HSE predicts that LaZnAl2Si [I4mm] (remark: doubtful: it includes the strain energy of another functional's geometry) has a formation enthalpy of -0.48 eV atom⁻¹.

mBEEF predicts that C6H2Cl4 [P21/c] (remark: doubtful: it includes the strain energy of another functional's geometry) has a formation enthalpy of -0.15 eV atom⁻¹.

MACE-MPA-0 (machine-learned potential) predicts that Mn2CoNi9 [P4/mmm] has a formation enthalpy of -0.08 eV atom⁻¹.

r2SCAN+D3(BJ) gives Ga4BP5 [R3m] a theoretical smallest valence-to-conduction band gap at the same k-point of 0.976 eV.

EAM (force field) predicts that Fe2CoNi [P4/mmm] (on the lattice of Fe2NiPt) has a bulk elastic modulus of 124 GPa.

PET-OMat-S (machine-learned potential) predicts that NbSbTe [P4/nmm] (remark: doubtful: the cell is unstable against strain in DFT) has a stiffness matrix element C11 of 67.41 GPa, a stiffness matrix element C12 of 116.5 GPa, a stiffness matrix element C13 of 55.53 GPa, a stiffness matrix element C33 of 185.1 GPa and a stiffness matrix element C44 of 2.35 GPa.

r²SCAN gives TaVNi6 [Pmm2] (+1.2% (010) biaxial strain) a D(E) averaged from about 0.2 eV below to about 0.2 eV above EF of 0.718 states/eV per atom, a total energy per atom referenced to zero strain of 4.365 meV/atom and a half-trace of the in-plane stress tensor (compression negative) of 5.052 GPa.

MACE-MPA-0 (machine-learned potential) gives rock-salt ZrC [Fm-3m] an atomic volume of 13.2 A^3/atom. In experiments on ZrC (Fm-3m), the volume is 12.98 Å³/atom (298 K, diffraction).

r2SCAN+rVV10 predicts that InAl3P4 [P-4m2] (remark: doubtful) has an electron effective mass m* of 0.33 m0.

SCAN predicts that CaFe2Si2 [I4/mmm] (external pressure of 2 GPa) has a magnetic moment per atom of 0.79 μB per atom.

HSE predicts that LaZr2Sn [Cmcm] has an atomic volume of 28.0 A^3/atom.

PBEsol+DMFT gives CoIr3 [I4/mmm] a largest long-lived d-shell local moment in the paramagnetic state of 0.490 Bohr magnetons, a largest instantaneous d-shell magnetic moment of 1.564 Bohr magnetons and a mass enhancement m*/m of 1.344.

HSE gives Ni4InSn2Sb [I4/mmm] an atomic volume of 17.6 A^3/atom.

HSE predicts that Nb7Mo [P4/mmm] (+0.75% (110) biaxial strain) has an atomic volume of 17.5 A^3/atom.

GGA-PBEsol predicts that stannite Cu2CoSnS4 (remark: not the ground state) has a D(E) averaged from about 0.2 eV below to about 0.2 eV above EF of 0.480 states/eV per atom, a spin polarization ratio near the Fermi energy of -49.40 % and a maximum atom-resolved spin moment of 1.848 Bohr magnetons.

BEEF-vdW gives BaBi2 [Cmcm] a theoretical Eg of 0.00 eV.